With r2SCAN, we obtain for CuPt4 [I4/m] a lattice parameter a of 6.132 Å, a unit cell dimension c of 3.890 Å, a crystal density of 19.16 g/cm^3, a mean nearest-neighbor separation of 2.701 Å, a shortest bond length from Cu to its first coordination sphere of 2.713 Å and a longest Cu bond length in the first coordination shell of 2.751 Å. Calculations on CdZn3SSe3 [P3m1] with HSE06 yield a lattice parameter a of 4.046 Å, a unit cell dimension c of 13.38 Å, a crystal density of 5.055 g/cm^3 and a mean nearest-neighbor separation of 2.450 Å. With r2SCAN, we obtain for Nb1 Ta3 [Fm-3m] a lattice parameter a of 6.609 Å, a crystal density of 14.63 g/cm^3 and a mean nearest-neighbor separation of 2.862 Å. Calculations on K2 Rb2 S1 Se1 [Pmn2₁] ((010) biaxial strain, ε = +1%) with r2SCAN yield a lattice parameter a of 5.141 Å, a b-axis length of 8.320 Å, a unit cell dimension c of 9.730 Å, a crystal density of 2.874 g/cm^3, a mean nearest-neighbor separation of 3.276 Å and a shortest bond length from K to its first coordination sphere of 3.165 Å. With PBEsol, we obtain for Fe1 O6 Sn2 Zn1 [R3] a lattice parameter a of 5.322 Å, a unit cell dimension c of 14.06 Å, a crystal density of 6.568 g/cm^3 and a mean nearest-neighbor separation of 2.035 Å. Calculations on SiO₂ (silicon dioxide) [P1] with PBEsol yield a lattice parameter a of 4.930 Å, a b-axis length of 7.100 Å, a unit cell dimension c of 7.108 Å, a crystal density of 1.936 g/cm^3 and a mean nearest-neighbor separation of 1.620 Å. Measurements on it find a density of 2.281 g/cm³ (α-tridymite, triclinic (pseudo-orthorhombic)). Calculations on Cu4 Ge1 S6 Sn1 [Cm] ((100) biaxial strain, ε = +2%) with PBEsol yield a lattice parameter a of 6.425 Å, a b-axis length of 11.46 Å, a unit cell dimension c of 6.623 Å, a crystal density of 4.597 g/cm^3, a mean nearest-neighbor separation of 2.288 Å and a shortest bond length from S to its first coordination sphere of 2.263 Å. Calculations on Ga1 In3 Se4 [R3m] (-1.6% strain applied along the [11-20] axis) with r²SCAN+D3(BJ) yield a lattice parameter a of 3.949 Å, a unit cell dimension c of 50.35 Å, a crystal density of 5.405 g/cm^3, a mean nearest-neighbor separation of 2.591 Å, a shortest bond length from Ga to its first coordination sphere of 2.507 Å and a longest Ga bond length in the first coordination shell of 2.614 Å. With r2SCAN, we obtain for O1 Ti6 [P-31m] a lattice parameter a of 5.103 Å, a unit cell dimension c of 4.726 Å, a crystal density of 4.723 g/cm^3, a mean nearest-neighbor separation of 2.088 Å, a shortest bond length from Ti to its first coordination sphere of 2.088 Å and a longest Ti bond length in the first coordination shell of 2.088 Å. Measurements on O1 Ti6 (P-31m) find a = 5.13, c = 4.74 Å (diffraction). With r²SCAN+D3(BJ), we obtain for InSe (indium monoselenide) [C2/m] a lattice parameter a of 17.37 Å, a b-axis length of 4.014 Å, a unit cell dimension c of 10.27 Å, a crystal density of 5.479 g/cm^3, a mean nearest-neighbor separation of 2.651 Å and a β (conventional cell) of 100.1 degrees. Experiment gives InSe (phase not stated) a density of 5.55 g/cm³. Calculations on Li1 Te1 [P-1] with r2SCAN yield a lattice parameter a of 4.782 Å, a b-axis length of 4.941 Å, a unit cell dimension c of 5.926 Å, a crystal density of 4.014 g/cm^3, a mean nearest-neighbor separation of 2.808 Å and a ⟨d_NN⟩ for Te of 2.808 Å. With PBEsol, we obtain for Ba1 Co2 Sb2 [Fmmm] a lattice parameter a of 6.201 Å, a b-axis length of 6.202 Å, a unit cell dimension c of 11.44 Å, a crystal density of 7.529 g/cm^3, a mean nearest-neighbor separation of 2.700 Å and an average bond length from Co to its 4 closest atoms of 2.494 Å. With r2SCAN, we obtain for Al4 In1 N5 [R-3m] (under 12 GPa) a lattice parameter a of 2.899 Å, a unit cell dimension c of 35.91 Å, a crystal density of 5.582 g/cm^3, a mean nearest-neighbor separation of 2.035 Å, a shortest bond length from N to its first coordination sphere of 1.999 Å and a longest N bond length in the first coordination shell of 2.223 Å. With PBEsol, we obtain for Fe2 Ni1 Pd1 [C2/m] a lattice parameter a of 5.108 Å, a b-axis length of 7.313 Å, a unit cell dimension c of 2.582 Å, a crystal density of 9.532 g/cm^3, a mean nearest-neighbor separation of 2.554 Å and an average bond length from Ni to its 12 closest atoms of 2.574 Å. Calculations on H4 K1 Mg1 Rb1 [I4mm] (under 20 GPa) with r2SCAN yield a lattice parameter a of 3.583 Å, a unit cell dimension c of 12.14 Å, a crystal density of 3.257 g/cm^3, a mean nearest-neighbor separation of 1.973 Å, a shortest bond length from Rb to its first coordination sphere of 2.377 Å and a longest Rb bond length in the first coordination shell of 2.621 Å. With r²SCAN+rVV10, we obtain for alpha-molybdenum ditelluride (under 2 GPa) a lattice parameter a of 3.515 Å, a unit cell dimension c of 13.79 Å, a crystal density of 7.903 g/cm^3, a mean nearest-neighbor separation of 2.713 Å, a shortest bond length from Te to its first coordination sphere of 2.713 Å and a longest Te bond length in the first coordination shell of 2.713 Å. Measurements on MoTe2 (P63/mmc) at ambient pressure find a density of 7.7 g/cm³. Measurements on MoTe2 (trigonal prismatic coordination, P63/mmc) at ambient pressure find a = 3.517 Å. Calculations on anti-CdI2-type tantalum hemicarbide ((11-20) biaxial strain, ε = +1.6%) with r2SCAN yield a lattice parameter a of 3.141 Å, a unit cell dimension c of 5.021 Å, a crystal density of 14.67 g/cm^3, a mean nearest-neighbor separation of 2.192 Å, a shortest bond length from C to its first coordination sphere of 2.192 Å and a longest C bond length in the first coordination shell of 2.221 Å. As measured, unstrained Ta2C (P-3m1) has a density of 15.1 g/cm³ (298 K). As measured, unstrained Ta2C (β, hexagonal, P-3m1) has a = 3.103, c = 4.938 Å. With r2SCAN, we obtain for Br2 O2 Pb4 S1 [C2/m] a lattice parameter a of 15.88 Å, a b-axis length of 4.035 Å, a unit cell dimension c of 7.705 Å, a crystal density of 7.452 g/cm^3, a mean nearest-neighbor separation of 2.546 Å and a β (conventional cell) of 108.2 degrees. Calculations on Al2 Ga1 P3 [P3m1] (-1.6% strain applied along the [0001] axis) with r2SCAN yield a lattice parameter a of 3.877 Å, a unit cell dimension c of 9.312 Å, a crystal density of 2.967 g/cm^3, a mean nearest-neighbor separation of 2.347 Å, a shortest bond length from Al to its first coordination sphere of 2.344 Å and a longest Al bond length in the first coordination shell of 2.363 Å. With r2SCAN, we obtain for Be1 H1 Mg1 P1 [P3m1] a lattice parameter a of 3.575 Å, a unit cell dimension c of 4.375 Å, a crystal density of 2.239 g/cm^3 and a mean nearest-neighbor separation of 1.807 Å. With r2SCAN, we obtain for Al1 In5 Sb6 [R3] a lattice parameter a of 7.923 Å, a unit cell dimension c of 22.61 Å, a crystal density of 5.397 g/cm^3 and a mean nearest-neighbor separation of 2.767 Å. With r2SCAN, we obtain for D022 TaPd₃ ((001) biaxial strain, ε = +3%) a lattice parameter a of 4.012 Å, a unit cell dimension c of 7.744 Å, a crystal density of 13.33 g/cm^3, a mean nearest-neighbor separation of 2.788 Å, a shortest bond length from Pd to its first coordination sphere of 2.788 Å and a longest Pd bond length in the first coordination shell of 2.837 Å. Experiment gives unstrained TaPd3 (I4/mmm) a = 3.88, c = 7.978 Å (diffraction). With PBEsol, we obtain for Al3 Fe2 Ru1 [P4/mmm] a lattice parameter a of 2.903 Å, a unit cell dimension c of 8.638 Å, a crystal density of 6.701 g/cm^3, a mean nearest-neighbor separation of 2.493 Å and an average bond length from Ru to its 14 closest atoms of 2.710 Å. Calculations on Ru2 V1 [Immm] ((100) biaxial strain, ε = +1.6%) with r2SCAN yield a lattice parameter a of 2.674 Å, a b-axis length of 3.735 Å, a unit cell dimension c of 8.258 Å, a crystal density of 10.19 g/cm^3, a mean nearest-neighbor separation of 2.667 Å and a shortest bond length from Ru to its first coordination sphere of 2.667 Å. With HSE06, we obtain for Au2 Cs3 I1 [Immm] a lattice parameter a of 5.356 Å, a b-axis length of 7.620 Å, a unit cell dimension c of 16.10 Å, a crystal density of 4.646 g/cm^3, a mean nearest-neighbor separation of 3.748 Å and an average bond length from Cs to its 6 closest atoms of 3.799 Å. With r2SCAN, we obtain for Ba1 Nb1 O6 Ta1 [Cm] a lattice parameter a of 9.923 Å, a b-axis length of 3.905 Å, a unit cell dimension c of 7.861 Å, a crystal density of 5.968 g/cm^3, a mean nearest-neighbor separation of 1.961 Å and a β (conventional cell) of 112.1 degrees. Calculations on Ga3 In2 P4 Sb1 [R3m] ((0001) biaxial strain, ε = +0.8%) with r2SCAN yield a lattice parameter a of 4.115 Å, a unit cell dimension c of 49.95 Å, a crystal density of 4.655 g/cm^3, a mean nearest-neighbor separation of 2.449 Å, a shortest bond length from In to its first coordination sphere of 2.535 Å and a longest In bond length in the first coordination shell of 2.564 Å. With PBEsol, we obtain for LaPb3 [R-3m] a lattice parameter a of 6.900 Å, a unit cell dimension c of 8.464 Å, a crystal density of 10.86 g/cm^3, a mean nearest-neighbor separation of 3.450 Å and an average bond length from La to its 12 closest atoms of 3.452 Å. Calculations on Al2 Na1 Rb1 Si2 [P4mm] with r2SCAN yield a lattice parameter a of 4.165 Å, a unit cell dimension c of 8.672 Å, a crystal density of 2.412 g/cm^3 and a mean nearest-neighbor separation of 2.796 Å. Calculations on Al3 Ga2 O8 [C2/m] with r2SCAN yield a lattice parameter a of 9.728 Å, a b-axis length of 5.711 Å, a unit cell dimension c of 4.896 Å, a crystal density of 4.580 g/cm^3, a mean nearest-neighbor separation of 1.855 Å and a β (conventional cell) of 111.7 degrees. Calculations on TaS2 [R-3m] (-1.6% biaxial strain in the (0001) plane) with r²SCAN+D3(BJ) yield a lattice parameter a of 3.308 Å, a unit cell dimension c of 18.24 Å, a crystal density of 7.062 g/cm^3, a mean nearest-neighbor separation of 2.454 Å, a shortest bond length from S to its first coordination sphere of 2.454 Å and a longest S bond length in the first coordination shell of 2.454 Å. In experiments on unstrained TaS2 (hexagonal, P63/mmc), the density is 6.86 g/cm³. With HSE06, we obtain for In1 N3 Sc2 [Pmmm] a lattice parameter a of 3.213 Å, a b-axis length of 4.557 Å, a unit cell dimension c of 9.607 Å, a crystal density of 5.826 g/cm^3 and a mean nearest-neighbor separation of 2.256 Å.